Calculated properties

Compound	Space group	Case	observed	Theory	Calculated VBM–CBM gap [eV]
KF	Fm-3m, #225	-	band gap 11.0 eV (NaCl structure, approximate value)	PBE+D4	6.05
Ge3Si	P-4m2	+3% uniaxial strain along [001]	-	HSE06	0.75
zincblende BP	-	-	band gap 2.0 eV (298 K)	PBE0	2.71
AlBaGeH	P3m1, #156	-	-	PBE	0.75
InSc2N3	I4/mmm, #139	-	-	PBEsol	0.46
zincblende ZnSe	-	(110) biaxial strain, ε = +1%	ZnSe (F-43m): band gap 2.7 eV (p-type)	WC	1.10
AlInP2	P-4m2, #115	-	In0.5Al0.5P (zincblende random alloy, F-43m): smallest direct gap 2.6 eV (film, low-temperature optical absorption)	WC	1.52
BAl2P2As	I-4m2, #119	-	-	PBEsol	0.56
AlSc3N4	P3m1, #156	same cell size and shape as Ga3AlN4	-	r2SCANh	4.04
rocksalt BaTe	-	(110) biaxial strain, ε = +1%	-	GW (G0W0@PBE)	2.48
B2AsSb	P-4m2, #115	(001) biaxial strain, ε = -2.25%	-	r2SCAN	0.68
B1 NaCl	-	-	band gap 8.8 eV (cubic)	PBE0@PBE	7.30
NaNCO	R3m, #160	pressurized to 2.5 GPa	-	HSE06@PBE	6.04
Sn3STe2	P-3m1	-	-	revTPSS	0.00
PtAgW2	Pmm2, #25	-	-	PBE	0.00
2H-SnS2	P-3m1	-1.6% biaxial strain in the (0001) plane	unstrained SnS2 (2H polytype, hexagonal layered, P-3m1): band gap 2.25 eV (single crystal, 300 K, FTIR optical absorption)	PBE+D3	1.26